Computed values

rhombohedral BaSr2TiMoO8 in R3m by PBEsol => cell parameter a 5.821 angstrom, lattice parameter c 20.50 angstrom, density 4.839 g/cm³, average nearest-neighbor distance 1.945 angstrom
orthorhombic NaNbO3 in Amm2, -3% uniaxial strain along [010] by GW (G0W0@PBE) => theoretical bandgap energy 3.41 eV; vs lab value: unstrained NaNbO3 (perovskite, Pbcm): band gap 3.3 eV
27R-SiC in R3m, -1% biaxial strain in the (0001) plane by PBEsol => cell parameter a 3.049 angstrom, lattice parameter c 68.18 angstrom, density 3.275 g/cm³, average nearest-neighbor distance 1.872 angstrom, shortest Si–X distance (X in the first shell) 1.871 angstrom, distance from silicon to the furthest atom in its first coordination sphere 1.892 angstrom; vs lab value: unstrained SiC (27R, R3m): a = 3.073, c = 67.86 Å, density 3.21 g/cm³
spinel Na2MoO4, -1.5% biaxial strain in the (111) plane by PET-MAD-S 1.6 (machine-learned potential) => strain energy 1.943 meV/atom, average in-plane stress (tensile positive) -1.601 GPa
monoclinic In2Ge2O7, +2% uniaxial strain along [010], other dimensions held by TPSS => electron effective mass m* 0.24 m_e
monoclinic ordered Mg0.5Zn0.5WO4 in P2, -0.5% uniaxial strain along [001] by PBEsol => electron effective mass m* 1.67 m_e
TaNbAs2 in Imm2, +1.6% biaxial strain in the (100) plane by r2SCAN => strain energy 7.289 meV/atom, average in-plane stress (tensile positive) 4.230 GPa
Sn3Ge5 in P-43m by r2SCAN => total density of states (TDOS) at EF 0.025 states/eV per atom
rhombohedral ordered Mg0.4Zn0.6O in R-3m, at 6 GPa by rigid-ion Morse (force field) => average volume per atom 9.0 Å^3/atom
half-Heusler TiNiSn in F-43m by rSCAN => modulus of rigidity (Hill average) 76.98 GPa, E_VRH 194.7 GPa, C11 247.9 GPa, C12 82.74 GPa, C44 73.45 GPa; vs lab value: shear modulus 67.5 GPa (half-Heusler, isotropic polycrystal, printed as c44, RUS), Young's modulus 171.6 GPa (half-Heusler, polycrystal, RUS)
tetragonal BaMnSb2 in I4/mmm by HSE06 => maximum atom-resolved spin moment 4.317 μ_B; vs lab value: ordered moment 3.95 μB (for Mn, at 4 K, by neutron diffraction, on a single crystal)
monoclinic Au2P3 in C2/m by PET-OMat-S (machine-learned potential) => average volume per atom 19.4 Å^3/atom; vs lab value: volume 18.77 Å³/atom (diffraction)
cubic Ba2AgSb in Fm-3m, +1.5% biaxial strain in the (001) plane by PBEsol (remark: without LO-TO splitting) => top zone-centre optical mode 91 cm^-1
trigonal LaLuAl2O6 in P-3m1, at 9 GPa by PET-OMat-S+D3(BJ) (machine-learned potential) => average volume per atom 11.7 Å^3/atom
orthorhombic HfSnS4 in Imma by PBE => distance from tin to the furthest atom in its first coordination sphere 2.653 angstrom
monoclinic Cd2Mn3O8 in C2/m, -3% biaxial strain in the (010) plane by PET-OMat-S (machine-learned potential) => average volume per atom 11.4 Å^3/atom; vs lab value: unstrained Cd2Mn3O8 (C2/m): volume 11.22 Å³/atom (diffraction)